DFT results

With r2SCAN+U, we obtain for murdochite-type Ni₆MnO₈ (remark: the magnetic order is undecided) a largest atom-resolved magnetic moment of 2.67 μ_B, a magnetization of 0.24 T and a magnetic energy difference ΔE = E_other − EFM (lowest-energy other order) of -93 meV per magnetic atom.
With r2SCAN+U+rVV10, we obtain for CsMoBr₆ (space group R3̄m) (remark: the magnetic order is undecided) a largest atom-resolved magnetic moment of 1.08 μ_B, a magnetization of 0.04 T and a magnetic energy difference ΔE = E_other − EFM (lowest-energy other order) of 3 meV per magnetic atom.
With DFT-r2SCAN, we obtain for D03 Fe₃Ge a largest atom-resolved magnetic moment of 2.71 μ_B, a magnetization of 1.76 T, a magnitude of the spin polarization at the Fermi level of 46 % and a magnetic energy difference ΔE = E_other − EFM (lowest-energy other order) of 96 meV per magnetic atom. Experimentally, it has a saturation moment per atom of 1.323 μB (saturation magnetisation). Experimentally, Fe3Ge (Pm-3m) has an ordered moment of 2.2 μB (for Fe, magnetization and Mossbauer spectroscopy).
With r2SCAN+U+rVV10, we obtain for CoMoTeO₆ (space group P2₁2₁2) a largest atom-resolved magnetic moment of 2.61 μ_B, a magnetization of 0.00 T and a magnetic energy difference ΔE = E_other − EFM (lowest-energy other order) of -12 meV per magnetic atom. As measured, it has an ordered moment of 3.444 μB (single crystal, for Co, 5 K, single-crystal neutron diffraction).